Computed values

With DFT (r2SCAN), we obtain for Pb₂Zn₃S₃Se₂ in R3m (at the lattice parameters of Hg₂Zn₃S₃Se₂) (remark: without LO-TO splitting) a top optical phonon of 330 cm-1.
Calculations on Mg₃CdHg₂Se₂Te₄ in P1 with DFT (PBEsol) (remark: doubtful: it relaxed to a cell whose proportions differ from the given one's by over 8%) yield a hole mass (harmonic mean over directions) of 0.228 m_e, a shear modulus (Hill average) of 13.32 GPa, a Young's modulus (Hill average) of 36.09 GPa, a highest zone-centre vibration of the computed cell of 276.3 cm⁻¹, an energy of mixing from Cd2HgSeTe2 and Mg2HgSeTe2 in the Cm structure of -3.402 meV/atom and a Poisson's ratio (Hill average) of 0.355.
Calculations on MgZnTe2 in P-4m2 (-0.75% biaxial strain in the (001) plane) with DD-RSH-CAM yield a computed band gap of 3.02 eV.
With MACE-MPA-0 (machine-learned potential), we obtain for Al2In2NP2As in Pm a bulk modulus of 79 GPa.
Calculations on calcium magnesium oxide (CaMgO₂) in Pmmn with r2SCAN+D3(BJ)-ATM yield a volume of 11.5 Å³/atom.
With DFT (r2SCAN), we obtain for silver magnesium indium selenide (AgMgInSe₃) in Cm a computed smallest direct gap of 0.708 eV.
Calculations on silver mercury iodide (Ag₂HgI₄) in I4̄2m with BEEF-vdW yield an energy of formation of -0.45 eV/atom.
With PBEsol+DMFT, we obtain for VRu3 in Pm-3m a largest lasting moment of a d shell in the paramagnet of 0.150 μB, a largest instantaneous moment of a d shell of 1.835 μB and a mass enhancement of the quasiparticles of 1.225.
Calculations on yttrium aluminum oxide (YAl₃O₆) in R3 (ε_[0001] = +2.25%, uniaxial) with DFT (r2SCAN) yield a lattice constant a of 5.003 Å, a lattice constant c of 13.48 Å, a density of 4.531 g/cm³, a mean distance to the nearest neighbour of 1.907 Å, a shortest distance from Al to its first shell of neighbours of 1.854 Å and a longest distance from Al to its first shell of neighbours of 2.004 Å.
Calculations on Na2SiN2 in C2/m with GAM yield a lowest optical phonon at the zone centre (negative if imaginary) of 114.0 cm⁻¹.
With SCAN+rVV10, we obtain for W2B in I4/mcm a computed band gap of 0.00 eV. When it is measured, the band gap is 0 eV (a metal, no gap).
With r2SCAN0, we obtain for gold aluminum sulfide (AuAlS₂) in R3̄m ((0001) biaxial strain, ε = -1%) a computed band gap of 3.40 eV.